{"formula": "PbSSeSn", "sg": "Pmm2", "case": "biaxial ε∥ = +3%, (100) plane", "xc": "DFT-PBEsol", "volume [Å³ per atom]": 27.2}
{"formula": "AlBN2", "sg": "Pm", "xc": "rev-vdW-DF2", "volume [Å³ per atom]": 9.5}
{"formula": "AgAu4In", "sg": "C2/m", "case": "[001] axis strained uniaxially by -0.8%", "xc": "PET-OMAD-S (machine-learned potential)", "volume [Å³ per atom]": 17.5}
{"formula": "YbPdCu4", "sg": "F-43m", "xc": "DFT-r2SCAN", "volume [Å³ per atom]": 14.2}
{"formula": "BrNSn", "sg": "P4/nmm", "xc": "rVV10+U", "volume [Å³ per atom]": 20.8}
{"formula": "Ga3AlSbAs3", "sg": "P3m1", "xc": "r2SCAN+SOC", "volume [Å³ per atom]": 24.3}
{"formula": "IrRh3", "sg": "Pm-3m", "xc": "GAM", "volume [Å³ per atom]": 14.2}
{"formula": "Al4PtRu3", "sg": "Pmmm", "xc": "DFT-PBEsol", "volume [Å³ per atom]": 13.3}
{"formula": "Cd2KMg2Sb3", "sg": "R-3m", "xc": "HISS", "volume [Å³ per atom]": 30.8}
{"formula": "AsClSe", "sg": "P3m1", "case": "biaxial ε∥ = -1.5%, (0001) plane", "xc": "HSE06+D3", "volume [Å³ per atom]": 23.8}
{"formula": "Ca4SSe3", "sg": "Cmmm", "case": "-2.4% biaxial strain in the (001) plane", "xc": "PET-OMAD-S (machine-learned potential)", "volume [Å³ per atom]": 23.7}
{"formula": "CaP2Zr", "sg": "R-3m", "xc": "DFT-PBEsol", "volume [Å³ per atom]": 20.4}
{"formula": "CsCl-type AlRu", "case": "[001] axis strained uniaxially by -2.4%", "xc": "PET-OMAD-S (machine-learned potential)", "volume [Å³ per atom]": 13.1, "measured": "unstrained AlRu (Pm-3m): volume 13.39 Å³/atom (diffraction)"}
{"formula": "As2F2O6Zr", "sg": "P-3m1", "case": "external pressure of 2 GPa", "xc": "DFT (LDA)", "remark": "doubtful: it relaxed to a cell whose proportions differ from the given one's by over 8%", "volume [Å³ per atom]": 12.4}
{"formula": "ordered Ag2ZnIn0.5Ga0.5", "sg": "Cmmm", "case": "[001] axis strained uniaxially by +1.5%", "xc": "rMS-RPBEl", "remark": "doubtful: it relaxed to a cell whose proportions differ from the given one's by over 8%", "volume [Å³ per atom]": 17.0}
{"formula": "C4HfSiZr2", "sg": "P3m1", "case": "biaxial ε∥ = -0.75%, (11-20) plane", "xc": "DFT-PBEsol", "volume [Å³ per atom]": 14.4}
{"formula": "AuLaS2", "sg": "C2/m", "xc": "DFT-r2SCAN", "volume [Å³ per atom]": 28.5}
{"formula": "ZnCdCl4", "sg": "P2221", "xc": "DFT-r2SCAN", "remark": "doubtful: two programs disagree under PBEsol", "volume [Å³ per atom]": 28.0}
{"formula": "ordered Mg0.25Cd0.25Hg0.5S", "sg": "Pm", "xc": "DFT-PBEsol", "volume [Å³ per atom]": 24.5}
{"formula": "AgAlS2", "sg": "R-3m", "xc": "AM05", "volume [Å³ per atom]": 19.4, "measured": "AgAlS2 (P3m1): volume 18.14 Å³/atom (diffraction)"}
{"formula": "Te3Ti", "sg": "P21/m", "case": "external pressure of 2 GPa", "xc": "HSE06+D3(BJ)", "volume [Å³ per atom]": 23.8}
{"formula": "IrMnNbRu", "sg": "F-43m", "xc": "DFT-PBEsol", "volume [Å³ per atom]": 14.6}
{"formula": "As3Ga6NP2", "sg": "P3m1", "xc": "PET-OMat-S (machine-learned potential)", "volume [Å³ per atom]": 20.7}
{"formula": "MoRuSi", "sg": "I4mm", "xc": "DFT-PBEsol", "volume [Å³ per atom]": 13.3}